First-principles data

PBEsol run on TaRe2Ga in P4/mmm, No. 123, in the unit cell of TaMn2Ga finished: calculated Eg = 0.0 eV
DSH run on MgZnBiSbN4 in Pc, No. 7, (001)-plane biaxial strain: -1% finished: calculated Eg = 1.7 eV
LDA run on KLaHfTiO6 in F-43m finished: calculated Eg = 2.4 eV
HSE06 run on B5AlN4P2 in R3, No. 146, (0001)-plane biaxial strain: +1% finished: calculated Eg = 3.4 eV
SCAN0 run on C4H10N4O2 in P21/c, No. 14 finished: calculated Eg = 6.8 eV
HSEsol run on Pb2BiSbTe5 in P1, No. 1, in the unit cell of Sn2BiSbTe5 finished: calculated Eg = 0.5 eV
HSE06 run on SrB2MnO6 in R-3, No. 148, 120° spin-spiral state finished: calculated Eg = 3.9 eV
PBE0 run on AgBiSiSe4 in I-4, No. 82, in the unit cell of AgInSiSe4 finished: calculated Eg = 1.7 eV
PBEsol run on pyrite-type PtBi2 in Pa-3, No. 205 finished: calculated Eg = 0.0 eV; vs measured: band gap 0 eV (a metal, no gap)
HSE06 run on La5OsSe4 in I4/m, No. 87 finished: calculated Eg = 0.0 eV
PBEsol+D3 run on Rb2CdPb in Cmcm, No. 63 (remark: doubtful: the gap is so narrow that the bands may be crossed or inverted) finished: calculated Eg = 0.1 eV
r2SCAN run on La3Al15Hf5O37 in Cc, No. 9 (remark: doubtful: the cell isn't fully relaxed) finished: calculated Eg = 4.5 eV
HSE06 run on MnPt2Se6 in C2/m, No. 12, alternating spin-up and spin-down (110) planes finished: calculated Eg = 0.0 eV
LDA run on AsNS2Cl6 in Immm finished: calculated Eg = 0.8 eV
LAK run on SrPb2SnTe3S in Pm, No. 6, +2% [100] uniaxial strain finished: calculated Eg = 1.0 eV
PBEsol run on FeCoIn in P3m1 finished: calculated Eg = 0.0 eV
SCAN+rVV10 run on MgCu2O3 in Cmmm, No. 65 finished: calculated Eg = 0.0 eV; vs measured: MgCu2O3 (Pmmn): band gap 1.0 eV
r2SCAN run on Sr7In3O2 in Cmmm, No. 65, +2% [100] uniaxial strain finished: calculated Eg = 0.0 eV
GW (G0W0@HSE06) run on CsPbSiO3F in P-6m2, No. 187, in the unit cell of CsPbCO3F finished: calculated Eg = 5.5 eV
evGW0@r2SCAN run on ordered Si0.5Sn0.5 in F-43m, No. 216, +1.5% biaxial strain parallel to (111), zero out-of-plane strain finished: calculated Eg = 0.8 eV
HSE06 run on LaEuTi2O6 in P4/mmm, No. 123 finished: calculated Eg = 0.0 eV
vdW-DF2 run on Sc2In4Te3S5 in Pm finished: calculated Eg = 0.0 eV
HSE06 run on Pb5BeS3Se3 in P3m1, No. 156, in the unit cell of Hg5BeS3Se3 finished: calculated Eg = 0.9 eV
r2SCAN run on CaPb3 in Pm-3m, No. 221, (001)-plane biaxial strain: -3% finished: calculated Eg = 0.0 eV; vs measured: unstrained CaPb3 (L1_2, Pm-3m): band gap 0 eV (a metal, no gap)